ordered AlAs0.5P0.5 (No. 115) / GFN1-xTB (tight binding) / isotropic shear modulus μ (Hill approximation): 33.43 GPa / E_Hill: 86.36 GPa / mixing enthalpy with respect to F-43m AlAs and F-43m AlP: -28.20 meV atom⁻¹ / νH: 0.292 / polycrystalline longitudinal elastic wave velocity vl: 6.061 km/s / polycrystalline transverse sound velocity: 3.287 km/s
P1 Pb1 Te3 (No. 148), free-standing 2D crystal, 1 monolayer / HSE06@PBE / EA: 3.8 eV
B2 PdCu (Pm-3m) / PBEsol / E_form: -0.1 eV/atom; vs expt.: formation enthalpy = -25.3 kJ/mol
wurtzite MgTe(10-10) surface (No. 186), 12.0 Å slab / r2SCAN+D3(BJ) / computed VBM–CBM gap: 3.0 eV; vs expt.: bulk MgTe (β, wurtzite, P63mc): band gap = 3.49 eV (direct)
Ga3AlAs4 (Pm) / PBEsol / mean atomic volume: 23 Å3/atom
Cs3 La1 Lu2 S6 (No. 12) / PET-OMat-S (machine-learned potential) / isotropic shear modulus μ (Hill approximation): 23.19 GPa / E_Hill: 58.38 GPa / highest Γ-point phonon frequency of the simulation cell: 258.4 1/cm / mixing enthalpy with respect to R-3m CsLuS2 and R-3m CsLaS2: 9.742 meV atom⁻¹ / νH: 0.259 / polycrystalline longitudinal elastic wave velocity vl: 3.766 km/s
ordered Ge0.375Si0.625 (No. 25), neutral Si-site vacancy (V_Si) (site 5 of 5), 32 atoms per supercell / vdW-DF-C09 / computed electronic gap between occupied and empty levels: 0.000 eV
In1 K2 Tl1 (No. 216) / PBE / lattice constant a: 8.198 angstrom / density: 4.790 g/cm³ / average nearest-neighbor distance: 3.550 angstrom / separation of the closest pair of atoms: 3.550 angstrom
Fe3Sn (Fm-3m), (110) surface, 4.2 Å film / PBEsol / surface energy σ: 1.6 J/m2
Cd1 P2 Sn1 (No. 156) / PBEsol / wavenumber of the lowest-lying optical phonon at the Brillouin zone centre (negative if imaginary): 44.04 1/cm
α-Ge3N4, neutral interstitial Li (Li_i), in the germanium-rich limit, using a cell of 28 atoms / PBE / formation enthalpy: 0.2 eV
In1 O3 Ti1 (No. 161) / MACE-MPA-0 (machine-learned potential) / mean atomic volume: 12 Å3/atom
Al2Ti (Fm-3m) / MACE-MPA-0 (machine-learned potential) / E_form: 0.2 eV/atom
Fe1 Sb1 Ti1, (110) surface slab, approximately 8 Å thick, with Sc on the outermost Ti sites / PBEsol / average nearest-neighbor distance: 2.476 angstrom / z_max − z_min of the atomic positions: 6.215 angstrom / substituent–host NN distance in the slab: 2.547 angstrom
Pb5 Si1 Sn2 (No. 6) / PBE / density of electronic states g(E) within roughly 0.4 eV on either side of the Fermi level: 0.290 states/eV per atom / mixing enthalpy with respect to R3m SnSi3 and R3m SnPb3: 81.65 meV atom⁻¹
Cu3 In1 O2 (No. 166), neutral O-site vacancy (V_O), 24 atoms per supercell / revPBE (remark: doubtful: the average over energy may be far from the value at the Fermi level itself, and can even change the other way) / density of electronic states g(E) within roughly 0.4 eV on either side of the Fermi level: 0.101 states/eV per atom